First-principles data

r²SCAN+U gives F3 Li7 Mn2 O6 in P-31m, #162 a mean atomic volume of 8.1 Å³/atom. r2SCAN gives LiMg2Ga in P63/mmc a mean atomic volume of 19.4 Å³/atom. Measurements on LiMg2Ga (Fm-3m) find a volume of 17.72 Å³/atom (diffraction). HSE06 predicts that As2 Li2 Th1 in P-3m1, #164 has a mean atomic volume of 22.1 Å³/atom. r²SCAN+rVV10 gives Ac1 Li1 Sb2 Se1 in I4/mmm, #139 a mean atomic volume of 26.6 Å³/atom.